formula	space group	system	method	remark	highest phonon wavenumber at q = 0 (without LO–TO splitting) [cm^-1]	experiment
rhombohedral Cu3AuS2 (copper gold sulfide)	R32, #155	-	DFT (r2SCAN)	without LO-TO splitting	396	-
trigonal BeHg5Te6 (beryllium mercury telluride)	P3m1, #156	-	PET-OMat-S (machine-learned potential)	without LO-TO splitting	441	-
orthorhombic NbNiSi3 (niobium nickel silicide)	Cmmm, #65	-	DFT-PBEsol	without LO-TO splitting	540	-
monoclinic C14H10	P2_1, #4	3 GPa	MACE-MPA-0+D3(BJ) (machine-learned potential)	doubtful: it relaxed to a cell whose proportions differ from the given one's by over 8%; without LO-TO splitting	3200	C14H10 (P21) at ambient pressure: highest zone-centre phonon = 3088 cm⁻¹ (295 K, Raman scattering)
hexagonal intermetallic Zr6CuBi2	P-62m, #189	-	vdW-DF-cx	without LO-TO splitting	218	-
RbAsF4	C2	-	SevenNet-l3i5 (machine-learned potential)	without LO-TO splitting	562	-
tetragonal intermetallic Rh5TlAl4	P4/mmm, #123	-	DFT-PBEsol	without LO-TO splitting	402	-
tetragonal Gd2MoO6 (gadolinium molybdenum oxide)	I-42m, #121	-	PET-OMat-S (machine-learned potential)	without LO-TO splitting	879	-